Formula; Symmetry; Functional; Remark; Result; experimental value
Nb6MnAl; Pm-3; r2SCAN; -; "isotropic Poisson ratio (VRH) 0.320; isotropic aggregate VP 6.025 km/s; shear sound speed (polycrystalline) 3.098 km/s; Debye temperature from elastic wave velocities 403.4 K"; -
SnO2; Fd-3m; PBEsol; -; "isotropic Poisson ratio (VRH) 0.245; isotropic aggregate VP 5.374 km/s; shear sound speed (polycrystalline) 3.122 km/s; Debye temperature from elastic wave velocities 418.8 K"; "SnO2 (P42/mnm): Poisson's ratio 0.291 (polycrystal, 293 K), longitudinal speed of sound 6.91 km/s (polycrystal, ultrasonic), transverse speed of sound 3.809 km/s (single crystal, Voigt-Reuss-Hill average of ultrasonic elastic constants); SnO2 (rutile, P42/mnm): Debye temperature 563 K"
A15 Zr3Sn; Pm-3n; PBEsol; -; "isotropic Poisson ratio (VRH) 0.327; isotropic aggregate VP 4.739 km/s; shear sound speed (polycrystalline) 2.405 km/s; Debye temperature from elastic wave velocities 288.4 K"; -
WLi6; Fm-3m; r2SCAN; -; "isotropic Poisson ratio (VRH) 0.285; isotropic aggregate VP 3.642 km/s; shear sound speed (polycrystalline) 1.998 km/s; Debye temperature from elastic wave velocities 247.6 K"; -
PuSi3; Pm-3m; HISS; "not the ground state; doubtful"; "isotropic Poisson ratio (VRH) 0.118; isotropic aggregate VP 5.407 km/s; shear sound speed (polycrystalline) 3.559 km/s; Debye temperature from elastic wave velocities 454.0 K"; -
Lu4NO3; Pm-3m; vdW-DF-C09; -; "isotropic Poisson ratio (VRH) 0.245; isotropic aggregate VP 5.006 km/s; shear sound speed (polycrystalline) 2.909 km/s; Debye temperature from elastic wave velocities 411.7 K"; -
CdLa2MnO6; R-3; PBEsol; -; "isotropic Poisson ratio (VRH) 0.384; isotropic aggregate VP 5.243 km/s; shear sound speed (polycrystalline) 2.278 km/s; Debye temperature from elastic wave velocities 328.0 K"; -
Zr4P; Pm-3m; r2SCAN; -; "isotropic Poisson ratio (VRH) 0.287; isotropic aggregate VP 5.732 km/s; shear sound speed (polycrystalline) 3.132 km/s; Debye temperature from elastic wave velocities 362.1 K"; -
TiMo; Fd-3m; r2SCAN; -; "isotropic Poisson ratio (VRH) 0.380; isotropic aggregate VP 5.751 km/s; shear sound speed (polycrystalline) 2.530 km/s; Debye temperature from elastic wave velocities 338.2 K"; -
MgYIr4; F-43m; LDA; -; "isotropic Poisson ratio (VRH) 0.345; isotropic aggregate VP 4.859 km/s; shear sound speed (polycrystalline) 2.366 km/s; Debye temperature from elastic wave velocities 310.7 K"; -
V2Al; I4/mcm; PBEsol; -; isotropic Poisson ratio (VRH) 0.346; -
rocksalt RbH; -; PBEsol+D3(BJ); -; "isotropic Poisson ratio (VRH) 0.213; isotropic aggregate VP 3.064 km/s; shear sound speed (polycrystalline) 1.849 km/s; Debye temperature from elastic wave velocities 210.3 K"; -